## potassium oxide in Pnma, #62
r2SCAN+D4 results
remark: without LO-TO splitting
highest zone-center phonon: 334 cm-1

## Au2Se3Si in Cmc2_1, #36, on the lattice of Au2SiS3
HSE06+D3 results
remark: without LO-TO splitting
highest zone-center phonon: 469 cm-1

## monoclinic WO3 in P21/c, +2% uniaxial strain along [010]
PET-MAD-S 1.6 (machine-learned potential) results
remark: without LO-TO splitting
highest zone-center phonon: 1031 cm-1

## AgBa6Pt in Amm2, #38
DFT-r2SCAN results
remark: without LO-TO splitting
highest zone-center phonon: 94 cm-1

## Li2TaBiO6 in R3
DFT-PBEsol results
remark: without LO-TO splitting
highest zone-center phonon: 770 cm-1

## GeSi in P3m1, #156, at 6 GPa
B3LYP results
remark: without LO-TO splitting
highest zone-center phonon: 437 cm-1
experiment: Si0.5Ge0.5 (diamond-type random alloy, Fd-3m): highest zone-centre phonon 490 cm⁻¹ (film, 300 K, Raman scattering)

## HP-clinoenstatite magnesium metasilicate, -0.75% biaxial strain in the (001) plane
rigid-ion Morse (force field) results
remark: without LO-TO splitting
highest zone-center phonon: 1006 cm-1
experiment: unstrained MgSiO3 (R-3): highest zone-centre phonon 802 cm⁻¹ (powder, 293 K, Raman spectroscopy)

## CsNaBr2 in R-3m, at 3 GPa
DFT-r2SCAN results
remark: without LO-TO splitting
highest zone-center phonon: 182 cm-1

## Pt4Ag in I4/m
MACE-MPA-0 (machine-learned potential) results
remark: without LO-TO splitting
highest zone-center phonon: 170 cm-1

## CN2NbZr2 in I4mm, #107
PET-OMAD-S (machine-learned potential) results
remark: without LO-TO splitting
highest zone-center phonon: 613 cm-1

## CoMnSe2 in P-4m2, #115
rVV10 results
remark: doubtful; without LO-TO splitting
highest zone-center phonon: 291 cm-1

## AsNbP2Ta2 in Amm2, #38, -3% uniaxial strain along [001]
DFT-r2SCAN results
remark: without LO-TO splitting
highest zone-center phonon: 383 cm-1

## Mg3ZnSe3Te in Pm, on the lattice of Cd3ZnSe3Te
DFT-r2SCAN results
remark: without LO-TO splitting
highest zone-center phonon: 277 cm-1

## Ni6Sc4TiV in C2/m, #12
DFT-r2SCAN results
remark: without LO-TO splitting
highest zone-center phonon: 282 cm-1

## AgAl2CuSe4 in I-4, #82
DFT-r2SCAN results
remark: without LO-TO splitting
highest zone-center phonon: 367 cm-1

## B3Ca4LaO10 in Cm, #8, at 10 GPa
DFT-r2SCAN results
remark: without LO-TO splitting
highest zone-center phonon: 1390 cm-1